Calculated properties

* monoclinic As₃Ga₅In₂P₄ (space group Cm, monoclinic), neutral vacancy on the In sublattice (site 1 of 2), 28-site supercell: vdW-DF3-opt1 calculated width of the largest electronic gap close to EF 0.459 eV, calculated energy gap between occupied and unoccupied states 0.000 eV
* monoclinic Br₂CsIn (space group C2/c, monoclinic), neutral vacancy on the Br sublattice, 32-site supercell: HSE06 calculated width of the largest electronic gap close to EF 1.694 eV, calculated energy gap between occupied and unoccupied states 1.111 eV, total spin moment ms of the cell 1 μ_B, highest spin magnetic moment among all atomic sites 0.130 μ_B
* triclinic LiMoS₂ (space group P1̄, triclinic): r²SCAN+rVV10 calculated width of the largest electronic gap close to EF 1.161 eV, calculated energy gap between occupied and unoccupied states 1.161 eV
* monoclinic Li₂O₄Rb₂Th (space group C2/m, monoclinic), Ta incorporated on the Th sublattice, dopant: Ta, 16.7%: OFR2 calculated width of the largest electronic gap close to EF 3.727 eV, calculated energy gap between occupied and unoccupied states 0.000 eV
* dittmarite-type CoH₂KO₅P, Si incorporated on the P sublattice, 1/4 substitution: r²SCAN (remark: doubtful) calculated width of the largest electronic gap close to EF 1.004 eV, calculated energy gap between occupied and unoccupied states 0.000 eV
* Sr3GeO (space group Imma): HSE06 calculated width of the largest electronic gap close to EF 0.644 eV, calculated energy gap between occupied and unoccupied states 0.644 eV
* monoclinic La₂O₅Si, Sc incorporated on the La sublattice (8-fold site), 1/8 substitution: DD-RSH-CAM calculated width of the largest electronic gap close to EF 7.755 eV, calculated energy gap between occupied and unoccupied states 7.755 eV [lab value: La2O5Si (P21/c): optical gap 4.94 eV (undoped, indirect Tauc plot, diffuse reflectance)]
* tetragonal F₄Rb₂V (space group I4/mmm, tetragonal): DD-PBE0 calculated width of the largest electronic gap close to EF 5.752 eV, calculated energy gap between occupied and unoccupied states 5.752 eV, highest spin magnetic moment among all atomic sites 2.459 μ_B
* monoclinic O₉Pb₂SrTi₃ (space group Pm, monoclinic): DD-RSH-CAM calculated width of the largest electronic gap close to EF 4.082 eV, calculated energy gap between occupied and unoccupied states 4.082 eV
* RbKNaSb (space group P-3m1), Bi substituting for Sb, 1 in 8: DD-r²SCANH calculated width of the largest electronic gap close to EF 1.315 eV, calculated energy gap between occupied and unoccupied states 1.315 eV
* rhombohedral BaH₂Ni₃O₁₀V₂ (space group R3̄m, rhombohedral): HSE06 (remark: not the ground state) calculated width of the largest electronic gap close to EF 3.593 eV, calculated energy gap between occupied and unoccupied states 3.593 eV, highest spin magnetic moment among all atomic sites 1.726 μ_B
* tetragonal Br₅Cs₂STa (space group I4mm, tetragonal), I incorporated on the Br sublattice (site 2 of 2), 1/20 substitution: HSE06 calculated width of the largest electronic gap close to EF 2.692 eV, calculated energy gap between occupied and unoccupied states 2.692 eV
* rhombohedral Al₃Ga₄Sb₇ (space group R3, rhombohedral), neutral vacancy on the Sb sublattice (next to 3 Al and 1 Ga), 28-site supercell: HSE06 calculated width of the largest electronic gap close to EF 0.828 eV, calculated energy gap between occupied and unoccupied states 0.000 eV
* Cs2HfF4Cl2 (space group C2/m), neutral Cl vacancy, 36-atom cell: HSEsol calculated width of the largest electronic gap close to EF 4.575 eV, calculated energy gap between occupied and unoccupied states 1.724 eV, total spin moment ms of the cell 1 μ_B
* tetragonal ordered AlP₀.₇₅As₀.₂₅ (space group P4̄m2, tetragonal): HISS calculated width of the largest electronic gap close to EF 2.372 eV, calculated energy gap between occupied and unoccupied states 2.372 eV
* perovskite GaO₃Y: HSE06 calculated width of the largest electronic gap close to EF 5.819 eV, calculated energy gap between occupied and unoccupied states 5.819 eV
* Lu2Si2O7 (space group P21/c), neutral He interstitial, 44-atom cell: DD-r²SCANH calculated width of the largest electronic gap close to EF 8.531 eV, calculated energy gap between occupied and unoccupied states 8.531 eV [lab value: undoped Lu2Si2O7 (C2/m): optical gap 7.15 eV (10 K, exciton peak in synchrotron VUV luminescence excitation)]
* orthorhombic Al₂Ca₂O₅ (space group Ima2, orthorhombic), Pd incorporated on the Ca sublattice, dopant: Pd, 25%: HISS calculated width of the largest electronic gap close to EF 3.540 eV, calculated energy gap between occupied and unoccupied states 3.540 eV, total spin moment ms of the cell 2 μ_B, highest spin magnetic moment among all atomic sites 1.443 μ_B
* β-NaFeO2-type MgN₂Si, Ru incorporated on the Si sublattice, 1/8 substitution: PBE0 calculated width of the largest electronic gap close to EF 3.169 eV, calculated energy gap between occupied and unoccupied states 3.169 eV [lab value: undoped MgN2Si (Pna21): band gap 5.6 eV (X-ray emission and absorption)]
* PbCdSeTe (space group R3m): r²SCAN calculated width of the largest electronic gap close to EF 1.662 eV, calculated energy gap between occupied and unoccupied states 1.662 eV
* monoclinic Al₂InN₃ (space group Cc, monoclinic), neutral vacancy on the N sublattice (site 2 of 3), 36-site supercell: DD-RSH-CAM calculated width of the largest electronic gap close to EF 1.918 eV, calculated energy gap between occupied and unoccupied states 1.167 eV, total spin moment ms of the cell 1 μ_B, highest spin magnetic moment among all atomic sites 0.070 μ_B
* rhombohedral Ni₃O₆Pt (space group R3, rhombohedral): r²SCAN calculated width of the largest electronic gap close to EF 0.560 eV, calculated energy gap between occupied and unoccupied states 0.560 eV
* monoclinic GeMg₂O₈Sn₂ (space group C2/m, monoclinic), neutral vacancy on the O sublattice (next to 1 Ge), 26-site supercell: HSE06 calculated width of the largest electronic gap close to EF 2.415 eV, calculated energy gap between occupied and unoccupied states 2.415 eV
* rhombohedral Mg₂S₇Zn₅ (space group R3m, rhombohedral): r²SCAN+D4 calculated width of the largest electronic gap close to EF 2.912 eV, calculated energy gap between occupied and unoccupied states 2.912 eV